| formula | symmetry | case | functional | remark | result | observed |
|---|---|---|---|---|---|---|
| Cu | No. 225 | - | LDA | doubtful | B_0 198 GPa | bulk modulus 137 GPa |
| AlB2-type HoB2 | - | -2% (0001) biaxial strain | LDA | doubtful | DOS within ~0.2 eV of E_F 3.508 states/eV per atom; spin polarization near the Fermi level -90.96 % | - |
| MnZn4 intermetallic | No. 229 | +2% [001] uniaxial strain | PW91 | not the ground state; doubtful | DOS within ~0.4 eV of E_F 0.750 states/eV per atom | - |
| Al4Br7 | R-3m | - | r2SCAN | - | density 3.132 g cm⁻³; avg. NN distance r_NN 2.541 Å; unit-cell parameter a 7.346 Å; c 45.41 Å; average distance from the Al site to its first coordination shell 2.830 Å | - |